DFT results

Formula & Space group & System & experiment & Method & Remark & Result \\
\hline
AgC₂N₃ & Cmcm & +2% uniaxial strain along [001] & - & r2SCAN meta-GGA & - & computed band gap 3.2 eV \\
WPt₇ & Fm3̄m & - & - & r2SCAN meta-GGA & - & longitudinal speed of sound in a polycrystal 4.314 km/s; transverse speed of sound in a polycrystal 1.912 km/s; elastic Debye temperature 258.6 K \\
PtCu₃Al₃ & R3m & - & - & SevenNet-l3i5 (machine-learned potential) & - & elastic constant C44 44.85 GPa; Poisson's ratio (Hill average) 0.355; longitudinal speed of sound in a polycrystal 4.890 km/s; transverse speed of sound in a polycrystal 2.317 km/s; elastic Debye temperature 323.4 K \\
Fe13Co2 & C2/m & - & - & GGA-PBEsol & - & density of states within about 0.4 eV of the Fermi level 0.850 states/eV per atom; spin polarisation near the Fermi level 22.67 %; largest spin moment on one atom 2.500 μB \\
SiO2 & P6322 & -3% uniaxial strain along [1-100] & - & HSE06 hybrid DFT & doubtful: the cells may differ in a second way, such as a distortion that only some of them made, so their differences needn't come from the stated change & mean transverse strain -0.683 % \\
Mn2IrCo2PdGa2 & P-4m2 & - & - & PET-OMat-S (machine-learned potential) & - & bulk modulus 166 GPa \\
CaCu2Sn2 & C2/m & - & - & SevenNet-0 (machine-learned potential) & - & volume 22 Å³/atom \\
Fe4PtPd & F-43m & +2% uniaxial strain along [001], other dimensions held & - & EAM (force field) & - & energy relative to the unstrained cell 4.732 meV/atom; uniaxial stress, positive in tension 5.992 GPa \\
TiAl3-type TaPd₃ & - & - & formation enthalpy = -144.4 kJ/mol, or -0.3742 eV/atom (direct synthesis calorimetry at 1473 K) & PET-OMAD-S (machine-learned potential) & - & formation energy -0.5 eV/atom \\
Co2Al2Cu & R3m & - & - & MACE-MPA-0 (machine-learned potential) & - & bulk modulus 132 GPa \\
CoPtNiSi3 & Pmm2 & - & - & GGA-PBEsol & - & formation energy -0.4 eV/atom \\
MnFe₄PdNi₂ & Pmmm & - & - & OFR2 & - & magnetic moment 2.0 μB/atom \\